DFT results

With r2SCAN+D3(BJ), we obtain for Ba3OS2 (P-3m1) a volume of 28.3 Å³/atom. With optB88-vdW, we obtain for V2NAs (P63/mmc) a volume of 12.0 Å³/atom. Calculations on trigonal InGa₂Al₃Sb₆ (P3m1) with r2SCAN yield a volume of 30.2 Å³/atom. In the lab, SrPbF6 (P42/mmc) shows a volume of 15.20 Å³/atom (diffraction). Calculations on rhombohedral strontium hexafluoroplumbate (R-3) with MACE-MPA-0 (machine-learned potential) yield a volume of 15.3 Å³/atom. Calculations on tetragonal ScGeSb (P4/nmm) with HSE06 yield a volume of 21.2 Å³/atom. With r2SCAN+rVV10, we obtain for Ba2Fe2Rh2BiAs3 (C2) a volume of 21.6 Å³/atom. Calculations on triclinic GaAsSSe₃ (P1) with PET-MAD-S 1.6 (machine-learned potential) yield a volume of 26.9 Å³/atom. With r2SCAN, we obtain for orthorhombic Cu₄TiTe₂S₂ (Fmm2) a volume of 20.4 Å³/atom. Measurements on Mg2GeO4 (Fd-3m) at ambient pressure find a volume of 10.01 Å³/atom (diffraction). With r2SCAN+SOC, we obtain for Mg2GeO4 (Imma) (at 8 GPa) a volume of 9.8 Å³/atom. With optB88-vdW, we obtain for tetragonal ordered Ca₀.₅Sr₁.₅Zn (P4mm) a volume of 34.5 Å³/atom. When unstrained K3AlP2 (P-1) is measured, the volume is 29.67 Å³/atom (diffraction). Calculations on K3AlP2 (Ibam) (+1.6% biaxial strain in the (001) plane) with vdW-DF-cx yield a volume of 29.3 Å³/atom. In experiments on Ag2CO3 (P21/m) at ambient pressure, the volume is 12.57 Å³/atom (diffraction). Calculations on Ag2CO3 (P21/m) (at 5 GPa) with PBEsol yield a volume of 11.4 Å³/atom. Calculations on trigonal lithium indium telluride (P-3m1) with GAM yield a volume of 30.2 Å³/atom. Calculations on tetragonal AlSc₂Zr (P4/mmm) with WC yield a volume of 21.0 Å³/atom. Calculations on rhombohedral ordered NbGa₀.₅Al₁.₅ (R-3m) (at 3 GPa) with MACE-MPA-0 (machine-learned potential) yield a volume of 15.8 Å³/atom. With r2SCAN, we obtain for rhombohedral Ga₄AlBN₆ (R3) (at 2 GPa) a volume of 10.1 Å³/atom. With PET-OMAD-S (machine-learned potential), we obtain for tetragonal Al₂CS (P-4m2) a volume of 15.2 Å³/atom. As measured, unstrained Li3N (P6/mmm) has a volume of 11.36 Å³/atom (diffraction). With PET-MAD-S 1.6+D3(BJ) (machine-learned potential), we obtain for cubic lithium nitride (Pm-3m) (uniaxial [001] strain of +3%) a volume of 14.5 Å³/atom. With r2SCAN, we obtain for TaNb3As4O4 (Cm) a volume of 20.1 Å³/atom. With MACE-MPA-0 (machine-learned potential), we obtain for hexagonal Y₃NiCu₂Al₃ (P-62m) a volume of 19.2 Å³/atom. With LDA, we obtain for rhombohedral In₂Ga₃NAs₄ (R3m) (biaxial ε∥ = +3%, (0001) plane) a volume of 22.7 Å³/atom. With HSE06, we obtain for tetragonal CaPdAlSi₂ (I-4m2) (biaxial ε∥ = +1.2%, (100) plane) a volume of 17.9 Å³/atom. Calculations on rhombohedral InAl₄P₃As₂ (R3m) (at 3 GPa) with PET-OMAD-S+D3(BJ) (machine-learned potential) yield a volume of 21.0 Å³/atom. With CHGNet 0.3.0 (machine-learned potential), we obtain for rhombohedral Ga₅N₃As₂ (R3m) (biaxial ε∥ = +1%, (10-10) plane) a volume of 15.6 Å³/atom.